First-principles data

Ag8CuNi in Cmmm, orthorhombic, +1.5% biaxial strain in the (001) plane | EAM (force field) (remark: without LO-TO splitting) | maximum zone-center phonon frequency (no LO-TO splitting): 194 1/cm
Al2Se2Te in Immm, orthorhombic | PBEsol (remark: without LO-TO splitting) | maximum zone-center phonon frequency (no LO-TO splitting): 320 1/cm
HfV4Se10 in P-3m1 | rVV10 (remark: without LO-TO splitting) | maximum zone-center phonon frequency (no LO-TO splitting): 283 1/cm
PbSiTeO6 in P312, on the lattice of PbGeTeO6 | PBEsol (remark: without LO-TO splitting) | maximum zone-center phonon frequency (no LO-TO splitting): 688 1/cm
GaAl3P3Sb in Cm, -3% uniaxial strain along [010] | GFN1-xTB (tight binding) (remark: without LO-TO splitting) | maximum zone-center phonon frequency (no LO-TO splitting): 410 1/cm
Ba2TiCuN in P4/mmm, tetragonal | MACE-MPA-0 (machine-learned potential) (remark: without LO-TO splitting) | maximum zone-center phonon frequency (no LO-TO splitting): 199 1/cm
FeCoNi2 in P4/mmm, tetragonal | LDA (remark: without LO-TO splitting) | maximum zone-center phonon frequency (no LO-TO splitting): 297 1/cm
Al3N2As in I-4m2, tetragonal | PBEsol (remark: without LO-TO splitting) | maximum zone-center phonon frequency (no LO-TO splitting): 607 1/cm
AuAg2Sn in P4/mmm | HSE12+SOC (remark: without LO-TO splitting) | maximum zone-center phonon frequency (no LO-TO splitting): 140 1/cm
Pb2CdSSe2 in Imm2, orthorhombic | r2SCAN (remark: without LO-TO splitting) | maximum zone-center phonon frequency (no LO-TO splitting): 190 1/cm
HgMg3Se3Te in P3m1, trigonal, -1.2% biaxial strain in the (11-20) plane | PET-OMat-S+D3(BJ) (machine-learned potential) (remark: without LO-TO splitting) | maximum zone-center phonon frequency (no LO-TO splitting): 290 1/cm
Ca2La2Ag2SeS5 in Cm, monoclinic | SevenNet-0 (machine-learned potential) (remark: without LO-TO splitting) | maximum zone-center phonon frequency (no LO-TO splitting): 274 1/cm
Ba3SrAg4S6 in Cm, monoclinic | HSE06 (remark: without LO-TO splitting) | maximum zone-center phonon frequency (no LO-TO splitting): 266 1/cm
InN | vdW-DF3-opt1 (remark: without LO-TO splitting) | maximum zone-center phonon frequency (no LO-TO splitting): 561 1/cm; vs lab value: InN (F-43m): highest zone-centre phonon = 457 cm⁻¹ (film, Raman scattering)
Sr2HgO2Br2 in C2/m, monoclinic | MACE-MPA-0 (machine-learned potential) (remark: without LO-TO splitting) | maximum zone-center phonon frequency (no LO-TO splitting): 543 1/cm
PbAg2Se2 in P-3m1 | PBEsol (remark: without LO-TO splitting) | maximum zone-center phonon frequency (no LO-TO splitting): 165 1/cm
PtNi2Co3 in P4/mmm, tetragonal | EAM (force field) (remark: without LO-TO splitting) | maximum zone-center phonon frequency (no LO-TO splitting): 304 1/cm
InGa3Sb4 in P-43m, cubic | PBEsol (remark: without LO-TO splitting) | maximum zone-center phonon frequency (no LO-TO splitting): 207 1/cm
CrGaV2O8 in C2/m, monoclinic | r2SCAN (remark: without LO-TO splitting) | maximum zone-center phonon frequency (no LO-TO splitting): 947 1/cm
FeRu3 in C2/m, monoclinic | MACE-MPA-0 (machine-learned potential) (remark: not the ground state; without LO-TO splitting) | maximum zone-center phonon frequency (no LO-TO splitting): 172 1/cm
Sc6Bi2SbS3 in C2/m, +0.8% uniaxial strain along [010] | r2SCAN (remark: without LO-TO splitting) | maximum zone-center phonon frequency (no LO-TO splitting): 295 1/cm
ZnSe in R3m | PBEsol (remark: without LO-TO splitting) | maximum zone-center phonon frequency (no LO-TO splitting): 239 1/cm; vs lab value: ZnSe (zinc blende, F-43m): highest zone-centre phonon = 205 cm⁻¹ (powder, 300 K, Raman scattering)
D022 TaAl3, -1% biaxial strain in the (001) plane | r2SCAN (remark: without LO-TO splitting) | maximum zone-center phonon frequency (no LO-TO splitting): 383 1/cm
Cs4H3F in I4/mmm, tetragonal | SevenNet-0 (machine-learned potential) (remark: without LO-TO splitting) | maximum zone-center phonon frequency (no LO-TO splitting): 666 1/cm